When cubic ZrO2 in Fm-3m (at 3 GPa) is calculated with PET-OMat-S (machine-learned potential) (remark: without LO-TO splitting), the top optical phonon is 556 cm-1. Experimentally, ZrO2 (monoclinic, P21/c) at ambient pressure has a highest zone-centre phonon of 757 cm⁻¹ (highest Raman-active mode, Raman spectroscopy).

When Sr2PdO3 in Immm ((001)-plane biaxial strain: +3.6%, cell clamped out of plane) is calculated with PET-OMat-S (machine-learned potential) (remark: without LO-TO splitting), the top optical phonon is 508 cm-1.

We ran SevenNet-l3i5 (machine-learned potential) on Pb2HfTiO6 in P4/mmm (remark: without LO-TO splitting) and found that its top optical phonon is 722 cm-1.

When AgNO2 in Imm2 is calculated with PET-MAD-S 1.6+D3(BJ) (machine-learned potential) (remark: without LO-TO splitting), the top optical phonon is 1292 cm-1.

When SbB4As5 in R3m is calculated with GFN1-xTB (tight binding) (remark: without LO-TO splitting), the top optical phonon is 725 cm-1.

We ran MACE-MPA-0 (machine-learned potential) on IrAl2 in P4/mmm (remark: without LO-TO splitting) and found that its top optical phonon is 362 cm-1.

When Sn2HfGeN4 in Cm is calculated with PET-OMat-S (machine-learned potential) (remark: without LO-TO splitting), the top optical phonon is 751 cm-1.

When rock-salt TiN in Fm-3m ((001)-plane biaxial strain: +3%, cell clamped out of plane) is calculated with PET-MAD-S 1.6 (machine-learned potential) (remark: without LO-TO splitting), the top optical phonon is 526 cm-1.

When HfMoSi4 in Cmme is calculated with PET-OMAD-S (machine-learned potential) (remark: without LO-TO splitting), the top optical phonon is 365 cm-1.

We ran PBE+D3(BJ) on Hg2NBr in R3m (at 2 GPa) (remark: without LO-TO splitting) and found that its top optical phonon is 465 cm-1.

We ran vdW-DF-C09 on tetradymite-type Sb2SeTe2 in R-3m ((0001)-plane biaxial strain: +1.6%, cell clamped out of plane) (remark: without LO-TO splitting) and found that its top optical phonon is 173 cm-1. When unstrained Sb2SeTe2 (rhombohedral tetradymite-type, R-3m) is measured, the highest zone-centre phonon is 168 cm⁻¹ (300 K, polarised micro-Raman).

When Mg2CuZnO4 in Amm2 is calculated with MACE-MPA-0 (machine-learned potential) (remark: without LO-TO splitting), the top optical phonon is 551 cm-1.

When AlB2N2P in Cm (-1% uniaxial strain parallel to [001]) is calculated with PET-MAD-S 1.6+D3(BJ) (machine-learned potential) (remark: without LO-TO splitting), the top optical phonon is 1403 cm-1.

When Ga2Al3Sb4As in Imm2 is calculated with MACE-MPA-0 (machine-learned potential) (remark: without LO-TO splitting), the top optical phonon is 302 cm-1.

When a sheet of HfW2S3Se3 (+1.5% biaxial strain in its plane) is calculated with SevenNet-0 (machine-learned potential) (remark: without LO-TO splitting), the top optical phonon is 358 cm-1.

We ran MACE-MPA-0 (machine-learned potential) on CuAlTe2 in P3m1 (at 2 GPa) (remark: without LO-TO splitting) and found that its top optical phonon is 343 cm-1.